Calculated properties

Q: What does r2SCAN give for tetragonal Sr3ZrTi2O9 (P4/mmm)?
A: The calculated electronic band gap is 2.24 eV.

Q: What does HSE06 give for rhombohedral MnPSe3 (R-3) (under 4 GPa pressure)?
A: The calculated electronic band gap is 1.84 eV.
Experiment gives MnPSe3 (R-3) at ambient pressure an optical gap of 2.27 eV (at an unstated temperature, by optical absorption).

Q: What does LAK give for zinc-blende SiC?
A: The calculated electronic band gap is 2.19 eV.
Measurements on it find a band gap of 2.2 eV (β (cubic, diamond-type)).

Q: What does HSE06@PBE give for cubic PbF2 (Fm-3m)?
A: The calculated electronic band gap is 5.75 eV.
Experimentally, PbF2 (Fm-3m) has a band gap of 5.0 eV (cubic).

Task: estimate the PBEsol result for In4AlGaAs2Sb4 (Cm) (+1% biaxial strain in the (010) plane).
Answer: calculated electronic band gap 0.00 eV

Q: What does PBEsol give for monoclinic RuCo4Ni2 (Cm) (under biaxial strain of +1.6% in the (010) plane, other dimensions fixed)?
A: The calculated electronic band gap is 0.00 eV.

Q: What does HSE06 give for hexagonal SrHfO3 (P63/mmc) (constrained to the SrTiO3 lattice)?
A: The calculated electronic band gap is 4.92 eV.
Measurements on unstrained SrHfO3 (cubic perovskite, Pm-3m) find a band gap of 6.1 eV.

Q: What does HSEsol give for a nanosheet of Pb3GeSSe2Te?
A: The calculated electronic band gap is 1.56 eV.

Q: What does WC give for a nanosheet of Bi3Se4?
A: The calculated electronic band gap is 0.00 eV.

Q: What does revPBE give for Cu3Au-type PtCu3 (under 5 GPa pressure)?
A: The calculated electronic band gap is 0.00 eV.
Experimentally, PtCu3 (ordered L1_2, Pm-3m) at ambient pressure has a band gap of 0 eV (metallic, no gap).

Task: estimate the PBE0@PBE result for In2AlGaO6 (R3).
Answer: calculated electronic band gap 4.21 eV

Q: What does PBE0 give for orthorhombic C (Cmcm)?
A: The calculated electronic band gap is 4.80 eV.
Experimentally, C (diamond, Fd-3m) has a band gap of 5.4 eV (298 K).